Computed values

[hybrid DFT (HSE06)] BHg2LiSe4 (#82), ε_biax = -1.5% in the (001) plane: calculated band-gap energy = 1.72 eV
[PET-MAD-S 1.6 (machine-learned potential)] Ca2Pt3Si (calcium platinum silicide) (#166): V/N = 17.9 Å3/atom
[SCAN+rVV10] Cs4Cu2AuAg intermetallic (#25) (remark: doubtful: it includes the strain energy of another functional's geometry): formation energy referenced to the Pmm2 phases of Cs4Au3Ag and Cs4Cu3Ag = -15.00 meV atom⁻¹
[DFT (r2SCAN)] Y6Al2O (yttrium aluminum oxide) (#225) (remark: without LO-TO splitting): highest phonon wavenumber at q = 0 (without LO–TO splitting) = 362 cm^-1
[PET-OMAD-S (machine-learned potential)] AlCNNb3 (#164): lowest zone-centre optic mode frequency (negative when imaginary) = 61.91 cm^-1
[MS-PBEl] BaO8S2Sr (#148): m_e* = 0.49 m₀
[DFT (r2SCAN)] Ga2AlP3 (gallium aluminum phosphide) (#119), under biaxial strain of +1.5% in the (001) plane, other dimensions fixed: energy difference ΔE with respect to the unstrained lattice = 5.147 meV atom⁻¹, average in-plane stress (tensile positive) = 2.824 GPa
[DFT-PBEsol] Cu2GeHgS2Te2 (#5): Cu-site bond length averaged over the 4 nearest neighbours = 2.415 Å
[hybrid DFT (HSE06)] LuO6SbTi (#149): calculated direct gap E_g,dir = 4.620 eV
[DFT (r2SCAN)] WTa3C4 (tungsten tantalum carbide) (#38): V/N = 13.6 Å3/atom
[hybrid DFT (HSE06)] LiSn intermetallic (#10) (remark: doubtful: it includes the strain energy of another functional's geometry): formation energy from the elements = -0.32 eV/atom; vs observed: LiSn (ζ): formation enthalpy -70.2 kJ/mol
[DFT (r2SCAN)] Cu2CdGeSSe3 (Cm) (remark: without LO-TO splitting): highest phonon wavenumber at q = 0 (without LO–TO splitting) = 337 cm^-1
[vdW-DF2] hexagonal close-packed Al, uniaxial strain ∥ [0001]: -0.8%: V/N = 17.5 Å3/atom; vs observed: unstrained Al (Fm-3m): volume 16.60 Å³/atom (diffraction)
[hybrid DFT (HSE06)] Co5Si (cobalt silicide) (#65): magnetic moment per atom = 1.47 μB/atom
[DFT-PBEsol] Mg2GeSiN4 (I-4): lowest zone-centre optic mode frequency (negative when imaginary) = 264.5 cm^-1, relative permittivity ε_r (electronic contribution, averaged over directions) = 4.802, directionally averaged long-wavelength refractive index = 2.191, n_e − n_o = 0.081
[hybrid DFT (HSE06)] Ag2Au intermetallic (#139): lowest zone-centre optic mode frequency (negative when imaginary) = 75.14 cm^-1